DFT results

| compound | space group | system | theory | remark | result | experimental value |
|---|---|---|---|---|---|---|
| Cs2RuCl5Br | #107 | - | r²SCAN | - | volume 30.9 Å³ per atom | - |
| calcium fluoride | #225 | +3% biaxial strain parallel to (110) | AM05 | - | computed band gap 7.06 eV | unstrained CaF2 (Fm-3m): band gap = 11.8 eV |
| HgZn4S3Se2 | #44 | -2.4% biaxial strain parallel to (100) | HSE06 | - | lattice constant a 4.053 Å; lattice constant b 3.878 Å; lattice constant c 27.63 Å; density 5.478 g/cm³; mean distance to the nearest neighbour 2.388 Å; shortest distance from Zn to its first shell of neighbours 2.334 Å | - |
| Pb3SnSe4 | #65 | - | r²SCAN | - | bulk modulus 52 GPa | - |
| W3MoCu2Al10 | #123 | - | EAM (force field) | - | elastic constant C44 44.10 GPa; Poisson's ratio (Hill average) 0.374; longitudinal speed of sound in a polycrystal 4.780 km/s; transverse speed of sound in a polycrystal 2.147 km/s; elastic Debye temperature 285.3 K | - |
| alpha-chromium | - | - | BLYP | - | volume 11.9 Å³ per atom | volume = 11.99 Å³/atom (diffraction) |
| Ti3Si | #223 | - | GGA-PBEsol | doubtful | shear modulus (Hill average) 64.01 GPa; Young's modulus (Hill average) 166.8 GPa; elastic constant C11 242.3 GPa; elastic constant C12 90.86 GPa; Poisson's ratio (Hill average) 0.303; longitudinal speed of sound in a polycrystal 6.924 km/s | - |
| MnPtTe | #160 | - | GGA-PBEsol | - | formation energy -0.12 eV per atom | - |
| Nb3VSe8 | #187 | - | rVV10 | - | elastic constant C13 15.95 GPa; elastic constant C33 49.80 GPa; elastic constant C44 11.73 GPa; largest spin moment on one atom 0.991 μB; Poisson's ratio (Hill average) 0.270 | - |
| Li2AgF3 | #164 | at p = 4.5 GPa | GGA-PBEsol | doubtful: two programs disagree under PBEsol | electron effective mass 1.10 electron masses | - |
| Sr2Ca2MgCdP4 | #8 | uniaxial [100] strain of +2%, laterally clamped | PBEsol+D3 | - | computed band gap 1.14 eV | - |
| Ni5Al3 | #156 | FM state | LDA | doubtful: it includes the strain energy of another functional's geometry | formation energy -0.14 eV per atom | - |
| scheelite zirconium germanate | - | under +2.25% shear between [100] and [001] | HSE06 | doubtful | hole mass (harmonic mean over directions) 1.378 m_e | - |
| NaAg3HfTe4 | P-43m | +2.4% uniaxial strain along [001] | GLLB-SC | - | computed smallest direct gap 3.027 eV | - |
| RbSeO2F | #11 | -1.6% biaxial strain parallel to (001) | r²SCAN | doubtful | hole mass (harmonic mean over directions) 3.758 m_e | - |
| YSc2InN | #123 | +3% biaxial strain parallel to (100) | OFR2 | - | volume 19.8 Å³ per atom | - |
| zircon lutetium orthovanadate | - | uniaxially strained by -1% along [110] | HSE06 | - | computed smallest direct gap 4.442 eV | unstrained LuVO4 (I41/amd): band gap = 3.87 eV (luminescence excitation spectra) |
| V2Ni12Si7 | #147 | at the lattice parameters of Hf2Ni12Si7 | HSE06 | - | magnetic moment 0.29 μB per atom | - |
| MnFeIr2Co2Pb2 | #115 | at the lattice parameters of MnFeIr2Co2Ga2 | GGA-PBEsol | - | density of states within about 0.2 eV of the Fermi level 1.191 states/eV per atom; spin polarisation near the Fermi level -66.05 %; largest spin moment on one atom 3.249 μB | - |
| Pt3SSe5 | Cm | - | r²SCAN+rVV10 | - | volume 21.0 Å³ per atom | - |
| rhenium hexafluoride | #162 | - | r²SCAN+D3(BJ) | - | volume 13.5 Å³ per atom | - |
| cubic spinel magnesium manganite | - | - | LDA | - | computed band gap 0.00 eV | - |
| USrO4 | #166 | - | DD-RSH-CAM | - | computed smallest direct gap 5.063 eV | - |
| Sc3VRu4 | #166 | +1.5% biaxial strain in (0001), no Poisson relaxation | WC | - | density of states within about 0.2 eV of the Fermi level 0.622 states/eV per atom | - |